DFT results

Calculations on monoclinic In3Pt7 (C2/m) with GGA-PBEsol yield a volume of 16.2 Å^3/atom.
Experiment gives unstrained WSe2 (P63/mmc) a volume of 20.26 Å³/atom (diffraction). Calculations on hexagonal WSe2 (P-6m2) (-1.5% equibiaxial strain in (0001)) with HSE06+D3 yield a volume of 20.3 Å^3/atom.
Calculations on rhombohedral AlZnLiBa (R3m) with vdW-DF yield a volume of 27.2 Å^3/atom.
Calculations on rhombohedral GeBi6Te10 (R-3m) (-1.2% equibiaxial strain in (0001)) with GFN1-xTB (tight binding) yield a volume of 29.1 Å^3/atom.
Calculations on FePt2Ni4 (C2/m) with PET-OMat-S (machine-learned potential) yield a volume of 12.3 Å^3/atom.
With MACE-MPA-0 (machine-learned potential), we obtain for monoclinic RbSeO2F (P2_1/m) (-0.8% equibiaxial strain in (001)) a volume of 22.4 Å^3/atom.
Calculations on rhombohedral GeSi8C (R3m) with r²SCAN+SOC yield a volume of 18.4 Å^3/atom.
With PBEsol+U+D4, we obtain for Zn2SeS (P-4m2) a volume of 20.5 Å^3/atom.
Calculations on Pd2TeSeS2 (P1) (+1% biaxial strain in the (001) plane) with r²SCAN yield a volume of 23.1 Å^3/atom.
Calculations on WTi4C5 (R3m) with r²SCAN yield a volume of 11.5 Å^3/atom.
With PET-MAD-S 1.6+D3(BJ) (machine-learned potential), we obtain for rhombohedral ZnHgSSe (R3m) (-1.5% equibiaxial strain in (0001)) a volume of 23.4 Å^3/atom.
In the lab, unstrained Al2CaO4 (P21/c) shows a volume of 12.73 Å³/atom (diffraction). With PET-OMat-S (machine-learned potential), we obtain for CF-type Al2CaO4 (+1.5% equibiaxial strain in (001)) a volume of 9.9 Å^3/atom.
Calculations on hexagonal AlB2 (P6/mmm) (uniaxial [1-100] strain of -1%) with GGA-PBEsol yield a volume of 8.4 Å^3/atom.
Calculations on Ag4Au4Al (Cm) (+2% biaxial strain in the (001) plane) with GGA-PBEsol yield a volume of 16.7 Å^3/atom.
Calculations on orthorhombic AlCuCo (Imma) with MACE-MPA-0 (machine-learned potential) yield a volume of 12.6 Å^3/atom.
With GGA-PBEsol, we obtain for triclinic AuGa3O6 (P-1) a volume of 10.9 Å^3/atom.
With GGA-PBEsol, we obtain for PbHf2C MAX phase a volume of 17.6 Å^3/atom.
Calculations on Cd3HgSe2Te2 (Amm2) with HSE yield a volume of 32.2 Å^3/atom.
With PBEsol+D3(BJ)+SOC, we obtain for rhombohedral C3H12InN (R3m) (at 3 GPa) a volume of 8.0 Å^3/atom.
With OFR2, we obtain for trigonal Al2B2P3As (P3m1) a volume of 16.4 Å^3/atom.
Calculations on monoclinic BiAuTe (C2/c) with r²SCAN yield a volume of 29.5 Å^3/atom.
With r²SCAN, we obtain for tetragonal TaHfBa2O6 (P4/mmm) (+1% equibiaxial strain in (110)) a volume of 14.3 Å^3/atom.
When C8H4Cl2N2 (C2/c) at ambient pressure is measured, the volume is 12.25 Å³/atom (120 K, diffraction). Calculations on C8H4Cl2N2 (C2/c) (at 8 GPa) with PET-MAD-S 1.6+D3(BJ) (machine-learned potential) yield a volume of 9.1 Å^3/atom.
With GGA-PBEsol, we obtain for monoclinic Mo4Hf3N7 (C2/m) a volume of 10.6 Å^3/atom.
Calculations on monoclinic Ga3BN3P (Cm) (at 6 GPa) with BEEF-vdW yield a volume of 11.8 Å^3/atom.
Calculations on cubic MnMoVGe (F-43m) with GGA-PBEsol (remark: not the ground state) yield a volume of 13.1 Å^3/atom.
With HSE12s, we obtain for cubic Ir3Ti5 (Im-3m) a volume of 14.7 Å^3/atom.
Calculations on cubic Mn2Pu (Fd-3m) with r²SCAN yield a volume of 13.1 Å^3/atom.
Calculations on tetragonal Zn2Pt3V (P4/mmm) (-0.8% equibiaxial strain in (001)) with GGA-PBEsol yield a volume of 13.8 Å^3/atom.
With LC-ωPBE, we obtain for orthorhombic Au2TlKI4 (I222) a volume of 39.5 Å^3/atom.
Calculations on cubic AlTi3N (Pm-3m) (-3% equibiaxial strain in (111)) with PET-OMAD-S (machine-learned potential) yield a volume of 13.2 Å^3/atom.
With GGA-PBEsol, we obtain for monoclinic PAs3Te6 (P2_1/m) a volume of 27.9 Å^3/atom.